We ran HSE06 on the (110) surface plane of InNbTi2 (space group Fm-3m, No. 225) (9.2 Å film) and found that its calculated band gap is 0.00 eV. When the (110) surface of CaLa2Pd (space group Pnma) (9.0 Å film) is calculated with vdW-DF3-opt1, the calculated band gap is 0.00 eV. When the (100) surface of Mg4ScSe5 (space group I4/mmm) (3.8 Å film) is calculated with HSE06, the calculated band gap is 0.00 eV. When the (100) surface plane of AlZn2Mg2 (space group P4/mbm, No. 127) (6.6 Å film) is calculated with HSE06, the calculated band gap is 0.00 eV. When a film with its surfaces parallel to the (100) planes of MoTa4 (about 11 Å thick ({210} on the underlying cubic axes)) is calculated with HSE06, the calculated band gap is 0.00 eV. We ran HSE06 on ordered Hf1.5Zr0.5Co (space group Pmc2_1, No. 26) and found that its calculated band gap is 0.00 eV. When the (11-20) surface plane of GaBaGeH (space group P3m1, No. 156) (6.5 Å film) is calculated with HSE06, the calculated band gap is 0.47 eV. We ran PBEsol on Sc3Hf2N4 (space group C2/m) and found that its calculated band gap is 0.00 eV. We ran HSE06 on Pd5Ti3 (space group P4/mmm, No. 123) and found that its calculated band gap is 0.00 eV. When the (11-20) surface of TiVMo2N4 (space group P3m1) (4.2 Å film) is calculated with HSEsol+SOC, the calculated band gap is 0.00 eV. We ran HISS+SOC on a film with its surfaces parallel to the (10-10) planes of SnHgCa (about 8 Å thick, with Cd for the outermost Hg) and found that its calculated band gap is 0.00 eV. When the (001) surface of V3Mo3Al (space group P-1) (11.4 Å film) is calculated with HSE06, the calculated band gap is 0.00 eV. When Sn3TaS8 (space group C2/m, No. 12) is calculated with HSE06+D3(BJ), the calculated band gap is 0.00 eV. We ran HSE06 on MnAlGe (space group Pnma) and found that its calculated band gap is 1.72 eV. In the lab, MnAlGe (P4/nmm) shows a band gap of 0 eV (metallic, no gap). When the (100) surface plane of TaZr4C4 (space group I4/m, No. 87) (3.6 Å film) is calculated with r2SCAN, the calculated band gap is 0.00 eV. We ran HSE06 on WVB4 (space group Pmmm, No. 47) and found that its calculated band gap is 0.00 eV. When the (110) surface plane of CoTa8 (space group I4/mmm, No. 139) (20.3 Å film) is calculated with HSE06, the calculated band gap is 0.00 eV. When a film with its surfaces parallel to the (100) planes of Al4CuRu (about 12 Å thick) is calculated with HSE06, the calculated band gap is 0.00 eV. We ran r2SCAN on Ni3PdMn (space group Cm, No. 8) and found that its calculated band gap is 0.00 eV. We ran HSE06 on InNiY (space group P-62m, No. 189) and found that its calculated band gap is 0.00 eV. When LiAgAl2Sn2Se8 (space group Imm2) is calculated with HSE06, the calculated band gap is 0.81 eV. We ran PBEsol on the (11-20) surface of LuPtP (space group P-6m2) (10.1 Å film) and found that its calculated band gap is 0.00 eV. When Sn3Ge2SiC2 (space group Pm, No. 6) is calculated with WC, the calculated band gap is 0.00 eV. When a (001) film of LaCuIn2 (about 11 Å thick (on the ordered crystal's own axes), with Cd for the outermost In) is calculated with PBEsol, the calculated band gap is 0.00 eV. When the (0001) surface plane of WCa3N3 (space group P6_3/m, No. 176) (12.5 Å film) is calculated with HSE06, the calculated band gap is 0.00 eV. When ordered CdS0.2Te0.8 (space group I4/m, No. 87) is calculated with HSE06, the calculated band gap is 0.00 eV. We ran HSE06 on Tl2GeF6 (space group Fm-3m) and found that its calculated band gap is 6.02 eV. When the (10-10) surface plane of Fe6Ge2P (space group P-62m, No. 189) (16.4 Å film) is calculated with HSE06, the calculated band gap is 0.00 eV. We ran HSE06+D3 on a sheet of BiRhBr6 (space group C2) (2 layers) and found that its calculated band gap is 2.64 eV. We ran HSE06+D3 on As3SbSe2Te4 (space group Cm, No. 8) (remark: doubtful: the cell's symmetry or starting geometry may have kept it from a lower structure) and found that its calculated band gap is 0.47 eV. When the (100) surface plane of Al2Mn3B2 (space group Cmmm, No. 65) (4.3 Å film) is calculated with HSE06, the calculated band gap is 0.00 eV. We ran HSE06 on the (100) surface plane of Tl3ClBr2 (space group Immm, No. 71) (11.5 Å film) and found that its calculated band gap is 2.86 eV.